Formula	Space group	Case	Method	Remark	V/N [Å3/atom]	measured
Bi$_2$Sb$_4$O$_8$S	P$\bar{1}$, no. 2	-	DFT-PBEsol	-	17.6	-
intermetallic CsNa$_2$Bi	Fm$\bar{3}$m, no. 225	-	AM05	-	34.4	-
intermetallic TiTa$_2$W	Immm, no. 71	-	DFT-PBEsol	-	16.8	-
copper tungsten sulfide (CuWS$_4$)	P2/c, no. 13	-	DFT-PBEsol	-	16.7	-
ordered EuCuSi$_{0.5}$Ge$_{0.5}$	P$\bar{6}$m2, no. 187	-	HISS	doubtful: it relaxed to a cell whose proportions differ from the given one's by over 8%	22.6	-
ordered Ba$_{0.5}$Sr$_{0.5}$Te	R$\bar{3}$m, no. 166	-	PET-MAD-S 1.6 (machine-learned potential)	-	40.5	-
intermetallic Co$_2$HfGa	P4/mmm, no. 123	biaxial ε$_∥$ = +1.5%, (001) plane	DFT-r2SCAN	-	13.5	-
Li$_2$YSbSe$_4$	P2/m, no. 10	-	DFT-r2SCAN	-	23.3	-
manganese zinc selenide (MnZn$_3$Se$_4$)	P$\bar{4}$2m, no. 111	-	DFT-r2SCAN	-	23.4	-
intermetallic TiIr$_2$	Cmmm, no. 65	-	DFT-r2SCAN	-	14.5	-
stannite-type Cu$_2$CdGeTe$_4$	-	-	MACE-MPA-0 (machine-learned potential)	-	29.9	-
intermetallic Ta$_2$Nb$_2$Fe	I4/mmm, no. 139	-	DFT-r2SCAN	-	16.5	-
intermetallic Y$_6$InAgZn$_4$	I4/mmm, no. 139	-	DFT-PBEsol	-	22.7	-
Mo2Ru3Al2Rh	Amm2	-	r²SCAN+SOC	-	14.2	-
ilmenite-type MgGeO3	R-3	-3% uniaxial strain along [0001]	CHGNet 0.3.0+D3(BJ) (machine-learned potential)	-	9.7	unstrained MgGeO3 (R-3): volume 9.67 Å³/atom (diffraction)
sodium rubidium potassium arsenide (NaRbKAs)	F$\bar{4}$3m, no. 216	-	DFT-HSE06	-	33.9	-